First-principles data

When Co4AsP3 in P21/m is calculated with r²SCAN, the average volume per atom is 11.8 Å3/atom.

When thallium magnesium fluoride (TlMgF3) in P63/mmc is calculated with r²SCAN+rVV10, the average volume per atom is 13.8 Å3/atom.

When a (100) slab of HfO6SiSr2 in Fm-3m is calculated with r²SCAN, the γ_surf is 1.33 J/m².

When Al8TbY3 in R3m is calculated with r²SCAN, from the Fermi surface, the average plasma frequency is 3.55 eV.

We ran r²SCAN on a (112) slab of NiPt3Zn4 in I4/mmm (spin polarization neglected) and found that its γ_surf is 1.72 J/m².

When Zr7WNi8As8 in Pm is calculated with r²SCAN, the average volume per atom is 15.1 Å3/atom.

We ran r²SCAN on Al2CsF15Ti2 in C2 (remark: with most of the surface rearranged) and found that its surface energy weighted by Wulff facet area fractions is 0.40 J/m², its proportion of the equilibrium particle surface occupied by the dominant facet type is 37 % and its ECS flatness is 1.47.

When Cl2Mo3Nb2S8 in R3m is calculated with HSE06+D3, the average volume per atom is 17.1 Å3/atom.

When the (114) surface of Fe2PdCu in P4mm is calculated with r²SCAN, the γ_surf is 2.04 J/m².

We ran r²SCAN on a (01-12) slab of Al7GaLa7O24Tl in R3 and found that its γ_surf is 1.40 J/m².

Experiment gives Ni3V2O8 (Kagome staircase, Cmce) a band gap of 2.29 eV (single crystal, 300 K, optical absorption). When nickel orthovanadate (Ni3V2O8) in R-3m is calculated with HSE, the theoretical band gap is 4.17 eV.

When a (131) slab of LaO5Sc3 in Cmcm is calculated with r²SCAN, the γ_surf is 1.04 J/m².

We ran HSEsol on Mg31BeSe31S in Cm and found that its formation energy is -1.39 eV atom⁻¹.

In experiments on AsCu3S4 (Pmn21), the volume is 18.27 Å³/atom (diffraction). When AsCu3S4 in I-42m is calculated with HSEsol, the average volume per atom is 17.8 Å3/atom.

We ran r²SCAN on a (11-1) slab of Ag3As2O7 in P21/c and found that its electron work function is 6.50 eV.

When Be3CdSe4 in Pna21 is calculated with HSE, the theoretical minimum direct energy gap is 3.72 eV.